Computed values

With PBEsol0, we obtain for C6HF5O (Cc, monoclinic) a calculated smallest direct gap of 5.010 eV.
With PBEsol, we obtain for Nb2ZrSi2C5 (P3m1, trigonal) a volume of 12.9 Å³/atom.
With rMGGAC, we obtain for Ga3Zn (P4/mmm, tetragonal) (remark: doubtful: the run may have ended in a false, metastable or unconverged electronic or spin state) a density of states within about 0.2 eV of the Fermi level of 0.352 states/eV per atom and a mean Fermi velocity of 13.44 10⁵ m/s.
Calculations on La3GdO (P4/mmm, tetragonal) with MACE-MPA-0 (machine-learned potential) yield a volume of 27.7 Å³/atom.
With SevenNet-0+D3(BJ) (machine-learned potential), we obtain for Al3Ga4As7 (C2, monoclinic) (C2 order with 48% unlike pairs) an energy of formation of -0.37 eV/atom.
Calculations on NbMoCo (I4mm) with r²SCAN yield a lowest optical phonon at the zone centre (negative if imaginary) of 133.2 cm⁻¹.
Calculations on CaSiF6 (R-3) with sX-LDA yield a calculated band gap of 10.28 eV.
Calculations on Mg3AuRh4 (P4/mmm, tetragonal) with PBEsol yield a volume of 14.8 Å³/atom.
With r²SCAN, we obtain for ordered Sc1.5In0.5N (P63/mmc, hexagonal) an energy of formation of -1.66 eV/atom.
Calculations on CoLiO2 (P63/mmc, hexagonal) with HSE06 yield a calculated smallest direct gap of 4.196 eV.
With r2SCAN+rVV10, we obtain for Ag4InSn2Sb (I4/mmm) a density of states within about 0.2 eV of the Fermi level of 0.450 states/eV per atom.
With r²SCAN, we obtain for Ga5P2AsSb2 (I-4m2, tetragonal) (-3% biaxial strain in the (001) plane, other dimensions held) a hole mass (harmonic mean over directions) of 0.159 m_e, an energy relative to the unstrained cell of 23.49 meV/atom and a mean in-plane stress, positive in tension of -5.477 GPa.
With PET-MAD-S 1.6+D3(BJ) (machine-learned potential), we obtain for C14H14N4O6 (P-1, triclinic) (-1.5% uniaxial strain along [100]) a volume of 8.7 Å³/atom. Experimentally, unstrained C14H14N4O6 (P-1) has a volume of 9.09 Å³/atom (100 K, diffraction).
Calculations on Sn3SeTe2 (I4/mmm) (at 3 GPa) with r²SCAN yield a lattice constant a of 4.349 Å, a lattice constant c of 18.40 Å, a density of 6.588 g/cm³, a mean distance to the nearest neighbour of 3.013 Å and a mean distance from the Sn site to its 6 nearest neighbours of 3.074 Å.
With PBEsol, we obtain for CaB6 (Pm-3m, cubic) a shear modulus (Hill average) of 84.16 GPa, a Young's modulus (Hill average) of 213.4 GPa, an elastic constant C11 of 440.4 GPa, an elastic constant C12 of 9.62 GPa, an elastic constant C44 of 39.40 GPa and a Poisson's ratio (Hill average) of 0.268. When it is measured, the Young's modulus is 451.11 GPa (293 K).
Calculations on Pb2AlNbO6 (Fm-3m) (+2.4% uniaxial strain along [110], other dimensions held) with HSE06 yield a mean distance to the nearest neighbour of 2.116 Å, a shortest distance from Al to its first shell of neighbours of 1.929 Å and a longest distance from Al to its first shell of neighbours of 1.963 Å.
With r²SCAN, we obtain for Ru4Ti3Mg (R-3m, rhombohedral) a bulk modulus of 203 GPa.
Calculations on SnZn3Ag12 (P4/mmm, tetragonal) with PET-OMAD-S (machine-learned potential) yield a lowest optical phonon at the zone centre (negative if imaginary) of 40.56 cm⁻¹.
Calculations on Sr2Au6Sn (C2/m) with HSE06 yield an energy of formation of -0.50 eV/atom.
With r²SCAN, we obtain for Ga4In3SbAs6 (Cm, monoclinic) (-2% biaxial strain in the (001) plane) a volume of 25.2 Å³/atom.
With rVV10, we obtain for NiCo4RhCu2 (P4/mmm, tetragonal) a volume of 11.9 Å³/atom.
With mBEEF, we obtain for Ga3BN3P (Cm, monoclinic) a volume of 11.8 Å³/atom.
Calculations on MnLi2Cl4 (I-42m, tetragonal) (spins up-up-down) with MS0 yield a largest spin moment on one atom of 4.503 μB and an energy relative to the parallel start of -0.466 meV per Mn atom.
With MACE-MPA-0 (machine-learned potential), we obtain for ScIn4CuO8 (F-43m, cubic) an energy of formation of -1.83 eV/atom.